First-principles data

crystal & space group & system & theory & remark & result & experimental value \\
\hline
SrLa & P-6m2 & - & LDA & - & V/N 39.1 Å^3/atom & - \\
α-WB & I41/amd & - & HSE06 & - & calculated band gap E$_g$ 0.00 eV & band gap = 0 eV (a metal, no gap) \\
PbP & P-3m1 & - & PBEsol+D3 & - & calculated band gap E$_g$ 0.00 eV & - \\
CsK2Na2H5 & C2/m & - & PBEsol & - & V/N 21.1 Å^3/atom & - \\
wurtzite boron nitride & - & - & HISS & - & calculated band gap E$_g$ 7.28 eV & BN (phase not stated): band gap = 6.0 eV \\
Sc$_4$Au$_6$CuPd & I4mm & - & SevenNet-0 (machine-learned potential) & - & bulk modulus 116 GPa & - \\
ZrAuIn & F-43m & - & SCAN & - & calculated band gap E$_g$ 0.74 eV & - \\
CsHSe & P2$_1$/m & - & r²SCAN & - & V/N 34.3 Å^3/atom & - \\
ZrRh2Li & P4/mmm & +1.2% shear strain between [110] and [001] & HSE06 & - & calculated band gap E$_g$ 0.00 eV & - \\
LiTaIrAl & F-43m & P = 12 GPa & PBEsol & doubtful & static dielectric constant κ 31.0 & - \\
Cd$_4$ZnSTe$_4$ & R3m & - & PET-MAD-S 1.6 (machine-learned potential) & without LO-TO splitting & top zone-centre optical mode 268 cm⁻¹ & - \\
Ca4Bi6O13 & Amm2 & - & HISS & - & calculated band gap E$_g$ 3.40 eV & band gap = 2.82 eV (powder, diffuse reflectance) \\
Hf$_2$NbSe$_2$Te$_4$ & P3m1 & +0.5% [11-20] uniaxial strain & r2SCAN+D3(BJ) & - & lowest zone-center optical phonon frequency (negative if imaginary) 18.16 cm⁻¹ & - \\
Pd$_2$In$_3$ & P-3m1 & (0001)-plane biaxial strain: -2.4% & r²SCAN & doubtful: the k-mesh, or the interpolation on it, may be too coarse & length of lattice vector a 4.439 Å; c lattice constant 5.687 Å; shortest In–X distance (X in the first shell) 2.709 Å; ε$_⊥$ (normal to the (0001) plane) 2.025 % & unstrained Pd2In3 (D5_13 type, P-3m1): a = 4.53, c = 5.5 Å \\
Ga$_2$AlB$_2$Sb$_5$ & R3m & - & PET-OMAD-S (machine-learned potential) & - & V/N 24.1 Å^3/atom & - \\
Mg$_2$Cd$_3$HgSe$_6$ & P3m1 & - & PBEsol & - & V/N 27.6 Å^3/atom & - \\
BaNi2SbAs & I4mm & - & PBEsol+SOC & - & calculated band gap E$_g$ 0.00 eV & - \\
WAl & P4/nmm & - & PBEsol & - & average DOS within approximately ±0.2 eV of the Fermi level 0.475 states/eV per atom; mean magnitude of the group velocity on the Fermi surface 4.554 10⁵ m/s & - \\
Na$_2$Pd$_3$O$_4$ & Immm & -1% [001] uniaxial strain & HSE06 & - & V/N 12.1 Å^3/atom & - \\
CaAl$_2$SnO$_6$ & R3 & - & PBEsol & - & ΔE$_f$ -2.66 eV per atom & - \\
CuC4N2H4Cl2 & C2/m & at 3 GPa & r2SCAN+D3(BJ) & - & lowest zone-center optical phonon frequency (negative if imaginary) 108.9 cm⁻¹ & - \\
Zr$_4$NiCu & Cmmm & - & EAM (force field) & without LO-TO splitting & top zone-centre optical mode 235 cm⁻¹ & - \\
TiVAl$_6$ & P4/mmm & - & PET-MAD-S 1.6 (machine-learned potential) & - & ΔE$_f$ -0.38 eV per atom & - \\
Ga$_3$Al$_2$BAs$_6$ & P3m1 & - & r²SCAN & - & ΔE$_f$ -0.34 eV per atom & - \\
CsAlSeS & Ama2 & - & r2SCAN+D4 & doubtful: it includes the strain energy of another functional's geometry & ΔE$_f$ -1.46 eV per atom & - \\
Pb$_3$SnSe$_4$ & R-3m & - & PBEsol & without LO-TO splitting & top zone-centre optical mode 155 cm⁻¹ & - \\
MgZn$_3$O$_4$ & R-3m & - & PBEsol & - & ΔE$_f$ -1.72 eV per atom & - \\
NbRhPb & F-43m & - & r²SCAN & - & electron effective mass 0.24 m₀ & - \\
In$_2$Al$_2$PSb$_2$As & C2 & - & LDA & without LO-TO splitting & top zone-centre optical mode 390 cm⁻¹ & - \\
Mg$_2$Zn$_2$S$_3$Te & P3m1 & - & PBEsol & - & lowest zone-center optical phonon frequency (negative if imaginary) 35.20 cm⁻¹; κ$_l$,avg (300 K) 4.926 W m⁻¹ K⁻¹; 300 K lattice thermal conductivity (LTC) transverse to the c axis 5.905 W m⁻¹ K⁻¹; c-axis phonon thermal conductivity κ$_{ph}$ at room temperature 2.969 W m⁻¹ K⁻¹; orientation-averaged phonon thermal conductivity at room temperature for isotopically pure material 5.082 W m⁻¹ K⁻¹ & - \\
CoTe$_5$ & P2/m & - & r²SCAN & doubtful & lowest zone-center optical phonon frequency (negative if imaginary) -32.70 cm⁻¹ & - \\
CsLiMgO$_2$ & C2/m & - & PBEsol & - & lowest zone-center optical phonon frequency (negative if imaginary) 34.62 cm⁻¹ & - \\